DFT results

crystal	symmetry	system	theory	result	lab value
rhombohedral Sb9Te4	R-3m	-	optB88-vdW	total magnetic moment per atom 0.00 Bohr magnetons per atom	-
rhombohedral CaLaAlSiTe2	R-3m	-	r²SCAN+rVV10	formation energy per atom -1.13 eV per atom	-
trigonal TlAlTeO6	P321	-	DFT-HSE06	calculated band gap 2.76 eV	-
tetragonal Cs4AuI3	P4/mmm	-	r²SCAN+rVV10	formation energy per atom -1.42 eV per atom	-
monoclinic NaCaPr6Ni16In16	C2/m	-	DFT-PBEsol	cell volume per atom 19.7 Å3/atom	-
Hf6Ge11	P1	-	DFT-r2SCAN	cell volume per atom 18.4 Å3/atom	-
monoclinic ScTiNiSi2(31-3) slab	C2/m	no spin	DFT-r2SCAN	E_vac − EF 4.00 eV	-
orthorhombic Ag2SiO3	P2_12_12_1	-	DFT-r2SCAN	cell volume per atom 13.4 Å3/atom	volume = 13.35 Å³/atom (diffraction)